Calculated properties

Q: What does DFT-r2SCAN give for 3R-AgNiO<sub>2</sub>?
A: The density is 7.29 g/cm^3 and the cohesive energy is 4.11 eV/atom.

Task: estimate the r2SCAN+rVV10 result for the lanthanum nickel silicide LaNiSi [P4/nmm].
Answer: heat of formation -0.7 eV/atom

Task: estimate the r2SCAN+U result for CoF3 [P42/mnm].
Answer: maximum magnetic moment on an individual atom 3.09 Bohr magnetons, spontaneous magnetization 0.00 T and energy by which FM order is favored over the best competing order -82.9 meV per magnetic atom
As measured, CoF3 (R-3c) has an ordered moment of 4.4 μB (for Co, 4.2 K).

Task: estimate the DFT-r2SCAN result for xenotime O<sub>4</sub>PTm.
Answer: mean atomic volume 11 A^3/atom
In the lab, O4PTm (I41/amd) shows a volume of 11.62 Å³/atom (diffraction).

Task: estimate the r2SCANh result for defect chalcopyrite Al<sub>2</sub>Se<sub>4</sub>Zn.
Answer: calculated E<sub>g</sub> 3.5 eV
When it is measured, the band gap is 3.52 eV (13 K, optical energy gap).

Q: What does DFT-HSE06 give for the copper beryllium sulfide Cu<sub>2</sub>BeS<sub>2</sub> [P-4m2]?
A: The calculated direct band gap is 2.24 eV, the density is 4.62 g/cm^3 and the energy relative to the most stable decomposition products is 168 meV per atom.

Task: estimate the r2SCAN+U result for CoFe4Al3O12 [R3].
Answer: heat of formation -2.2 eV/atom

Task: estimate the r2SCAN+rVV10 result for the potassium oxide K<sub>2</sub>O<sub>2</sub> [Cmce].
Answer: heat of formation -1.2 eV/atom
Experiment gives it a formation enthalpy of -494.1 kJ/mol (298.15 K).

Q: What does DFT-r2SCAN give for LiNa<sub>4</sub>O<sub>5</sub>Sb [C2/m]?
A: The net spin moment is 0.0 μB/atom.

Q: What does r2SCAN+rVV10 give for the titanium tin sulfide Ti<sub>5</sub>Sn<sub>2</sub>S<sub>12</sub> [C2/m]?
A: The mean atomic volume is 21 A^3/atom.

Task: estimate the DFT-r2SCAN result for the calcium tungsten oxide CaWO<sub>4</sub> [I4<sub>1</sub>/amd].
Answer: calculated direct band gap 4.89 eV

Q: What does DFT-PBE give for DyVO4 [I41/amd]?
A: The heat of formation is -3.0 eV/atom.

Q: What does DFT-r2SCAN give for the copper hafnium fluoride Cu<sub>2</sub>Hf<sub>3</sub>F<sub>15</sub> [P2/m]?
A: The calculated E<sub>g</sub> is 0.0 eV.

Task: estimate the DFT-PBE result for Y2MgSe4 [Fd-3m].
Answer: density 4.31 g/cm^3, energy relative to the most stable decomposition products 10 meV per atom and cohesive energy 4.63 eV/atom

Q: What does DFT-r2SCAN give for the tantalum cobalt phosphide TaCoP [Pnma]?
A: The r²SCAN-calculated μ_0M_s is 0.23 T and the upper bound on (BH)_max from self-consistent r2SCAN is 11 kJ/m³.

Task: estimate the DFT-PBE result for CuO<sub>3</sub>P [R32].
Answer: calculated direct band gap 3.00 eV

Task: estimate the DFT-r2SCAN result for the zirconium copper phosphide Zr<sub>4</sub>CuP<sub>5</sub> [P-3m1].
Answer: heat of formation -1.2 eV/atom

Task: estimate the DFT-r2SCAN result for TaGeAs [P4/nmm].
Answer: rigidity modulus 106 GPa and elastic modulus 261 GPa

Task: estimate the r2SCAN+U result for the strontium vanadium fluoride SrV<sub>2</sub>F<sub>6</sub> [P-31m].
Answer: maximum magnetic moment on an individual atom 2.27 Bohr magnetons, spontaneous magnetization 0.00 T and energy by which FM order is favored over the best competing order -26 meV per magnetic atom

Task: estimate the DFT-HSE06 result for the rubidium fluoride RbF [Amm2].
Answer: calculated direct band gap 8.08 eV
Experimentally, RbF (rock salt, Fm-3m) has a band gap of 10.3 eV (mostly low-temperature values).

Task: estimate the DFT-PBE result for the lead copper fluoride PbCuF<sub>8</sub> [P-1].
Answer: calculated E<sub>g</sub> 0.4 eV

Q: What does DFT-r2SCAN give for the lithium strontium nitride LiSrN<sub>2</sub> [Amm2]?
A: The density is 3.85 g/cm^3, the energy relative to the most stable decomposition products is 166 meV per atom, the cohesive energy is 3.67 eV/atom and the DOS at E<sub>F</sub> is 0.32 per eV per atom.

Q: What does r2SCAN+rVV10 give for the sodium lithium telluride NaLiTe [P6<sub>3</sub>/mmc]?
A: The calculated E<sub>g</sub> is 2.8 eV.

Task: estimate the DFT-r2SCAN result for the potassium silver lead fluoride KAgPbF<sub>6</sub> [R3].
Answer: heat of formation -2.1 eV/atom